At the DFT (LDA) level, Cs2PbCl4Br2 (I4/mmm) shows a lowest ω_opt(Γ) (< 0 if imaginary) of 39.72 cm⁻¹.

According to LAK, Hf₂GeN (P6₃/mmc) (under biaxial strain of +2.4% in the (0001) plane) (remark: doubtful) has a strain-induced change in total energy of 11.10 meV/atom.

According to DFT-r2SCAN, ordered Mg₀.₂₅Cd₀.₂₅Hg₀.₅S (P3m1) has a density ρ of 5.522 g/cm^3, a mean nearest-neighbour distance of 2.519 Å, a unit-cell edge length a of 4.145 Å, a lattice parameter c of 13.46 Å and an average distance from the S site to its 4 nearest neighbors of 2.535 Å.

At the DFT (LDA) level, Pt2AuHg3 (P4/mmm) (at 3 GPa) shows a N(E) within ~0.2 eV of E_F of 0.312 states/eV per atom.

According to DFT-r2SCAN, InGa₆P₇ (Imm2) has a ΔH_f of -0.49 eV per atom.

According to PET-OMat-S (machine-learned potential), RbAu₃Si (R3m) (under biaxial strain of +1.5% in the (11-20) plane) has a strain-induced change in total energy of 2.567 meV/atom and an average in-plane stress (tensile positive) of 1.117 GPa.

At the MACE-MPA-0 (machine-learned potential) level, SrIn2Ag3 (P6/mmm) shows a lowest ω_opt(Γ) (< 0 if imaginary) of 16.88 cm⁻¹.

According to HSE12s+SOC, ScZrNi4Al2 (P-6m2) has a theoretical band gap of 0.00 eV.

At the DFT-PBEsol level, Ag4TiGeS6 (P1) (remark: doubtful) shows a m_e* of 1.31 m_0.

According to DFT-r2SCAN, AlIn₃GeO₈ (Cm) (remark: without LO-TO splitting) has an ω_max(Γ) of 783 cm⁻¹.

At the r2SCAN+rVV10 level, Sn₂Te₃ (C2/m) shows a cell volume per atom of 31.8 Å^3/atom.

According to DFT-PBEsol, SnHfO₄ (Pmmm) (lattice fixed to that of SnGeO₄) has a lowest ω_opt(Γ) (< 0 if imaginary) of -145.3 cm⁻¹.

At the DFT (LDA) level, Y₃Zn₂Ga (P4/mmm) shows a N(E) within ~0.2 eV of E_F of 0.908 states/eV per atom.

According to r2SCAN-L, NaCl-type scandium monosulfide (under uniaxial strain of +1.2% in the [110] direction) has a cell volume per atom of 17.7 Å^3/atom. When unstrained ScS (Fm-3m) is measured, the volume is 17.23 Å³/atom (diffraction).

At the DFT-PBEsol level, SiO₂ (silica) (C2) (+1.5% axial strain along [100] at fixed cross-section) shows a lowest ω_opt(Γ) (< 0 if imaginary) of 59.42 cm⁻¹, a direction-averaged optical dielectric constant of 2.051 and a polarization-averaged long-wavelength refractive index of 1.432. In the lab, unstrained SiO2 (amorphous) shows an electronic permittivity of 2.1. In the lab, unstrained SiO2 (quartz, P3121) shows a refractive index of 1.55 (visible range).

According to DFT-r2SCAN, NbRhCo₄ (F-43m) has a lowest ω_opt(Γ) (< 0 if imaginary) of 111.2 cm⁻¹.

According to DFT-HSE06, ordered PbGe₀.₂₅Sn₀.₇₅ (Cmm2) has a cell volume per atom of 36.7 Å^3/atom.

At the WC level, MgYPt₄ (F-43m) (lattice fixed to that of MgYNi₄) shows a N(E) within ~0.2 eV of E_F of 0.371 states/eV per atom.

At the DFT-r2SCAN level, Cu₂HgTiSe₄ (I-42m) (remark: doubtful) shows a m_e* of 0.66 m_0.

According to DFT-PBEsol, CaCP2 (R-3m) has a lowest ω_opt(Γ) (< 0 if imaginary) of 133.9 cm⁻¹.

According to DFT-r2SCAN, LiSnAs (R-3m) (under biaxial strain of -1% in the (10-10) plane) has a lowest ω_opt(Γ) (< 0 if imaginary) of 59.89 cm⁻¹.

At the DFT (LDA) level, ordered Sc₀.₅Ga₀.₅N (P3m1) shows a cell volume per atom of 12.5 Å^3/atom.

According to PBEsol+SOC, Pd₂Cu₂InSn (I4mm) (under biaxial strain of +0.8% in the (110) plane) has a N(E) within ~0.2 eV of E_F of 0.403 states/eV per atom.

According to DFT-HSE06, ordered Lu₂Te₀.₅S₂.₅ (Pm) has an ω_max(Γ) of the simulation cell of 317.9 cm⁻¹ and a ΔH_mix relative to Lu₂Te₃ (P21/m) and Lu₂S₃ (P21/m) of 21.03 meV/atom.

According to HLE16, InPO4 (I41/amd) (remark: doubtful) has a directionally averaged hole effective mass (harmonic mean) of 3.437 m_0.

At the r2SCAN+SOC level, TaMo (Cmme) shows a cell volume per atom of 16.7 Å^3/atom.

According to DFT-HSE06, BeZn3S4 (P-43m) has a theoretical direct gap E_g,dir of 4.021 eV.

According to DFT-HSE06, BaPbLu₄O₈ (Amm2) (under biaxial strain of -1.5% in the (001) plane) has a theoretical band gap of 3.98 eV.

According to optPBE-vdW, Cu₂TeBr₆ (R-3) (remark: doubtful) has a directionally averaged hole effective mass (harmonic mean) of 2.258 m_0.

According to DFT (LDA), RhCuTe₄ (P2/m) (2 GPa) has a N(E) within ~0.2 eV of E_F of 0.417 states/eV per atom.

At the MACE-MPA-0 (machine-learned potential) level, B₃NP₂ (Imm2) shows a G_H of 99.67 GPa, a polycrystalline Young's modulus (Hill) of 252.8 GPa, a VRH Poisson's ratio of 0.268, a theoretical Vickers hardness (H_v, empirical model) of 15.05 GPa, an isotropic aggregate V_P of 10.28 km/s and a transverse elastic wave velocity in the polycrystal of 5.787 km/s.

According to optB86b-vdW, RaAu₂Cl₆ (Immm) has a N(E) within ~0.2 eV of E_F of 0.172 states/eV per atom.